First-principles data

1. orthorhombic AlFe14Ge (Cmmm): DFT-PBEsol lattice constant a 5.673 Å, unit cell dimension b 7.886 Å, cell parameter along the c axis 7.916 Å, mass density 8.267 g/cm^3, average nearest-neighbor distance ⟨dNN⟩ 2.413 Å
2. MgHg5Se6 (R32): LAK ΔEf -0.20 eV atom⁻¹
3. cubic InPt7 (Fm-3m): DFT-HSE06 ΔEf -0.26 eV atom⁻¹
4. CaAu4Sb2 (R-3m): DFT-r2SCAN volume per atom 22.7 A^3/atom
5. tetragonal GeLi2RaSe4 (I-42m): DFT-HSE06 calculated minimum direct energy gap 2.454 eV, hole conductivity effective mass (directional harmonic mean) 0.798 m_0
6. C49 Si2Zr: DFT-r2SCAN lattice constant a 3.688 Å, unit cell dimension b 14.87 Å, cell parameter along the c axis 3.665 Å, mass density 4.870 g/cm^3, average nearest-neighbor distance ⟨dNN⟩ 2.571 Å, smallest first-neighbour distance of zirconium 2.723 Å; vs measured: a = 3.698, b = 14.761, c = 3.665 Å (X-ray powder diffraction, on the paper's own axes), density 4880 kg/m³ (orthorhombic)
7. Ge3P4 (P-43m): DFT (LDA) longitudinal wave velocity of the polycrystalline aggregate 5.408 km s⁻¹, aggregate shear-wave velocity VS 3.284 km s⁻¹, Debye temperature derived from elastic moduli 401.0 K
8. cubic NiO4Sr3 (Pm-3m): AM05+U (remark: not the ground state) largest atomic spin magnetic moment 1.741 μB, Poisson's ratio νH in the Hill approximation 0.242, longitudinal wave velocity of the polycrystalline aggregate 5.899 km s⁻¹, aggregate shear-wave velocity VS 3.440 km s⁻¹, Debye temperature derived from elastic moduli 456.8 K
9. tetragonal C4OZr8 (P-4m2), (001)-plane biaxial strain: +1%: DFT-r2SCAN calculated bandgap 0.00 eV
10. SrAu2BiF8 (P-1): N12 DOS within ~0.4 eV of EF 0.440 states/eV per atom
11. Sr2TiOsO6 (Fm-3m): DFT-HSE06 ΔEf -2.46 eV atom⁻¹
12. ZrTaRu2 (P4/mmm), -1.2% uniaxial strain along [100]: DFT-PBEsol volume per atom 16.1 A^3/atom
13. trigonal Br6HfRu (P-31m), in the unit cell of HfRuI6: r²SCAN+rVV10 calculated bandgap 1.81 eV
14. triclinic C20H13Br2As (P-1): DFT (LDA) (remark: doubtful: it includes the strain energy of another functional's geometry) ΔEf 0.04 eV atom⁻¹
15. orthorhombic BaZn (Pnma): SevenNet-l3i5 (machine-learned potential) (remark: doubtful: it relaxed to a cell whose proportions differ from the given one's by over 8%) ΔEf -0.20 eV atom⁻¹
16. tetragonal MnNPb2Sb (P4/mmm): DFT-r2SCAN (remark: not the ground state) volume per atom 23.1 A^3/atom
17. WMn2Al (P4/mmm): DFT (LDA) (remark: doubtful) volume per atom 12.2 A^3/atom
18. tetragonal Al4GaIr5 (P4/mmm), +4.5% shear, axes [110] and [001]: vdW-DF3-opt2 DOS within ~0.2 eV of EF 0.306 states/eV per atom
19. Y3Ta2N5O2 (I4/mmm), on the lattice of La3Ta2N5O2: EV93 average electron effective mass 0.18 m_0
20. 1T-SiTe2 (P-3m1), under uniaxial strain of -1.2% in the [1-100] direction: rVV10 DOS within ~0.2 eV of EF 0.514 states/eV per atom, mean magnitude of the group velocity on the Fermi surface 5.084 10⁵ m/s, total energy per atom referenced to zero strain 0.751 meV atom⁻¹, σ (uniaxial, tension positive) -0.721 GPa
21. cubic BiTi (P2_13): PET-OMAD-S (machine-learned potential) isotropic shear modulus μ (Hill approximation) 33.39 GPa, E_Hill 89.17 GPa, elastic tensor component C11 163.3 GPa, elastic tensor component C12 53.63 GPa, elastic tensor component C44 23.68 GPa, Poisson's ratio νH in the Hill approximation 0.335
22. tetragonal SiZr2 (I4/mcm), under uniaxial strain of +1.2% in the [110] direction: DFT-HSE06 calculated bandgap 0.00 eV; vs measured: unstrained SiZr2 (tetragonal, I4/mcm): band gap 0 eV (metallic, no gap)
23. trigonal Ni4PtRh5 (P3m1), under uniaxial strain of -3.6% in the [0001] direction: DFT-r2SCAN (remark: doubtful) total energy per atom referenced to zero strain 16.98 meV atom⁻¹, σ (uniaxial, tension positive) -11.41 GPa
24. orthorhombic Fe3GaN (Cmcm): DFT-r2SCAN distance from Ga to its farthest first-shell neighbor 2.814 Å
25. Au8Ag (I4/mmm), +0.5% uniaxial strain along [110]: DFT-r2SCAN (remark: doubtful: the k-mesh, or the interpolation on it, may be too coarse) lattice constant a 10.50 Å, cell parameter along the c axis 2.890 Å, average nearest-neighbor distance ⟨dNN⟩ 2.853 Å, smallest first-neighbour distance of gold 2.850 Å, distance from Au to its farthest first-shell neighbor 2.895 Å, average Poisson strain -0.146 %
26. ZrCo4Al5 (P4/mmm): DFT-r2SCAN ΔEf -0.53 eV atom⁻¹
27. monoclinic Au3CuO8Rb4 (Cm): DFT-PBEsol average electron effective mass 2.39 m_0
28. tetragonal B2CS (I-42d): mBEEF ΔEf -0.23 eV atom⁻¹
29. trigonal Mg2PbSe2SnTe2 (P3m1): SCAN (remark: doubtful) average electron effective mass 0.35 m_0
30. cubic Mn7Sn (Fm-3m): DFT-r2SCAN magnetization M 3.37 μ_B/atom
31. Sc4NiPt2Pd (R-3m): DFT-r2SCAN volume per atom 17.3 A^3/atom
32. orthorhombic C3H7NO2Te (P2_12_12_1): HSE12s (remark: doubtful) hole conductivity effective mass (directional harmonic mean) 5.890 m_0